DFT results

Crystal  Symmetry  System  Method  Bulk modulus B0 [GPa]  expt.
BaMg2Si2O7  C2/c  -  r2SCAN meta-GGA  69  -
Na3SbO4 (sodium orthoantimonate)  P2/c, No. 13  -  r2SCAN meta-GGA  78  -
Ba2ZnTeO6  Fm-3m  -  r2SCAN meta-GGA  133  Ba2ZnTeO6 (12-layer polytype, R-3m): bulk modulus = 108 GPa (powder, synchrotron X-ray diffraction in a diamond anvil cell with neon)
GaNiZr  P-62c, No. 190  -  r2SCAN meta-GGA  153  -
MnS6Ti2  C2/m, No. 12  -  r2SCAN meta-GGA  27  -
O9TiV3  C2/m, No. 12  -  r²SCAN+U  136  -
Gd2Ti2O7 (gadolinium titanate)  Fd-3m, No. 227  -  r2SCAN meta-GGA  202  bulk modulus = 176 GPa (high-pressure X-ray diffraction)
CaO7Ti3  Pnma, No. 62  -  r²SCAN+U  46  -
Hf3InN  Cmcm, No. 63  -  r2SCAN meta-GGA  149  -
matlockite-type strontium fluorochloride  P4/nmm, No. 129  -  r2SCAN meta-GGA  54  bulk modulus = 61 GPa
Al3NaO11Si3  P2_1/c, No. 14  -  r2SCAN meta-GGA  47  -
ordered ScTe0.5S0.5  R3m, No. 160  -  r2SCAN meta-GGA  86  -
KMgAs  P4/nmm  -  r2SCAN meta-GGA  30  -
AlInS4Zn  P3m1, No. 156  non-spin-polarized  r2SCAN meta-GGA  47  -
LiMnAsO4 (lithium manganese arsenate)  Pnma, No. 62  -  r²SCAN+U  83  -
Ge2O6Zr  P4_2/mnm, No. 136  -  r2SCAN meta-GGA  232  -
Mg2Sb2Sr  P-3m1, No. 164  -  r²SCAN+rVV10  43  -
Ag2O7P2Pd  C2/c, No. 15  -  r²SCAN+rVV10  46  -
orthorhombic erbium chromite  -  -  r²SCAN+U  214  -
Cd3InY4  R-3m, No. 166  -  r2SCAN meta-GGA  62  -
CaO6SnTi2  Pmc2_1, No. 26  -  r2SCAN meta-GGA  121  -
BaLu2Te4  Pnma, No. 62  -  r2SCAN meta-GGA  44  -
HfZr3Se6  C2/m  -  r²SCAN+rVV10  75  -
ordered Ba0.8Sr0.2O  R-3m, No. 166  -  r2SCAN meta-GGA  79  -